With DFT (r2SCAN), we obtain for Cs$_{8}$Co$_{3}$MnW$_{2}$Re$_{2}$N$_{14}$ (P1) a volume of 21 Å³/atom.

Calculations on Ir$_{2}$Si$_{3}$Te$_{3}$ (R$\bar{3}$) with the study of doping limits (r2SCAN+rVV10, against HSE06's band edges) yield a p-type doping limit above the valence-band top of -0.37 eV and a n-type doping limit below the conduction-band bottom of 0.27 eV.

With r2SCAN+rVV10, we obtain for tetragonal InTe (I4/mcm) a density of 6.28 g/cm³, a cohesive energy of 2.95 eV/atom and a states at Fermi level of 0.024 per eV per atom. In the lab, InTe (I4/mcm) shows a density of 6.29 g/cm³ (298 K).

Calculations on the (111) surface of RaZn3O4 (P2/c) with band alignment in G0W0 (on r2SCAN's bands) yield an ionisation energy by G0W0 at the most stable face of 6.10 eV and an electron affinity by G0W0 of 2.55 eV.

With HSE06+D3, we obtain for TiZnSb$_{2}$ (I$\bar{4}$2d) a theoretical band gap of 0.9 eV.

With DFT (PBEsol), we obtain for MoCr3Ge4 (R3) a theoretical band gap of 0.0 eV.

With r2SCAN+D4, we obtain for Ga$_{2}$Cr$_{7}$Te$_{16}$ (R$\bar{3}$m) a shear modulus of 13 GPa and a Young's modulus of 36 GPa.

Calculations on Ca2GaSbO6 (R3) with r2SCAN+rVV10 yield a shear modulus of 64 GPa and a Young's modulus of 168 GPa.

Calculations on a (1 0 1)-oriented surface of Sc$_{3}$RuBr$_{4}$ (Pnma) with DFT (r2SCAN) yield a work function of 4.3 eV.

Calculations on Ta4ReN3 (Amm2) with DFT (r2SCAN) yield a magnetic moment of 0.0 μB/atom.

Calculations on La$_{7}$Ni$_{8}$ScO$_{16}$(O$_{2}$)$_{8}$ (P1) with r2SCAN+U yield a formation energy of -1.9 eV/atom.

With DFT (r2SCAN), we obtain for a (1 1 $\bar{2}$)-oriented surface of RaCu$_{2}$ThS$_{4}$ (C2/m) a surface energy of 0.5 J/m2.

With DFT (r2SCAN), we obtain for Mg$_{2}$Cu (I4/mcm) a volume of 18 Å³/atom. Experiment gives Mg2Cu (Fddd) a volume of 18.22 Å³/atom (diffraction).

With r2SCAN+rVV10, we obtain for RbScTe2 (I4/mcm) a magnetic moment of 0.0 μB/atom.

Calculations on Rh$_{2}$Ir$_{2}$Si$_{3}$As (P2$_{1}$/c) with DFT (r2SCAN) yield an energy above competing phases of 22 meV/atom.

Calculations on Ir10Au16Be14Zn4Al (I4/m) with DFT (r2SCAN) yield a theoretical band gap of 0.0 eV.